First-principles data

Task: estimate the rSCAN result for tetragonal NbNiGe (space group P4/nmm).
Answer: volume 14 Å3/atom

Task: estimate the PBEsol result for triclinic YLuB$_2$ (space group P-1).
Answer: volume 17 Å3/atom

Task: estimate the LDA result for C40 VSi$_2$ (uniaxially strained by +1.2% along [11-20]).
Answer: volume 12 Å3/atom
In experiments on unstrained VSi2 (P6422), the volume is 12.82 Å³/atom (diffraction).

Task: estimate the r2SCAN+rVV10 result for cubic MoFeCoSi (space group F-43m).
Answer: volume 12 Å3/atom